Computed values

Crystal  Space group  System  Theory  Remark  Mean atomic volume [A^3/atom]  measured
PtNb2  P4/nmm, #129  -  SevenNet-l3i5 (machine-learned potential)  -  18  -
Hg3Cd5S8  P3m1, #156  P3m1 order with 38% unlike pairs  PET-OMat-S (machine-learned potential)  -  26  -
Al3Cu2CoTiScLi  Pm, #6  -  hybrid DFT (HSE06)  -  15  -
SnCoZr  P-62m, #189  -  PET-OMat-S (machine-learned potential)  -  18  volume 17.48 Å³/atom (diffraction)
Cu4CdSn  C2/m  -  DFT (PBEsol)  -  15  -
Zr4N2SbS  P-6m2, #187  -  TM  -  16  -
Ca2N2Br  C2/c, #15  -0.5% biaxial strain in the (010) plane  DFT (PBEsol)  -  17  -
In2HgTe2  P21/m  -  PET-OMAD-S (machine-learned potential)  -  30  -
SnOsNbLi  F-43m, #216  -  optB88-vdW  -  16  -
CrZrAs  Pnma, #62  -  r2SCAN+rVV10  -  17  -
Y2CuZn4Ga3  P-4m2  -2% biaxial strain in the (100) plane  DFT (r2SCAN)  -  17  -
orthorhombic BeSiN2  Pna2_1, #33  -  PET-OMAD-S (machine-learned potential)  -  8  volume 8.36 Å³/atom (diffraction)
BaRh3Cd2  P6/mmm  -  AM05  -  20  -
AlLu4Mg3  P4/mmm, #123  +2.4% biaxial strain in the (001) plane  DFT (PBEsol)  -  24  -
FeCo8  I4/mmm  +1% uniaxial strain along [100]  EAM (force field)  -  11  -
InNi2Al  P4/mmm  -  hybrid DFT (HSE06)  -  13  -
Nb3Pt4  I4/mmm  -  DFT (r2SCAN)  -  17  -
Sn2Rh  I4/mcm, #140  -1% biaxial strain in the (110) plane  DFT (PBEsol)  -  19  unstrained Sn2Rh (I4/mcm): volume 19.37 Å³/atom (diffraction)
TaCo4Si5  P4/mmm  -  DFT (PBEsol)  -  11  -
Al5CoNbTi3  P4mm, #99  -  PET-OMat-S (machine-learned potential)  -  15  -
Al5Ni2Hf  I4/mmm, #139  -3% biaxial strain in the (001) plane  r2SCAN+rVV10  -  14  -
Al3Ni8CoTi4  P4/mmm, #123  at 8 GPa  hybrid DFT (HSE06)  doubtful  12  -
TlBiF6  Fm-3m, #225  +2.4% uniaxial strain along [001]  hybrid DFT (HSE06)  -  22  -
Al2MgSe4  I-4, #82  -  DFT (PBEsol)  -  25  -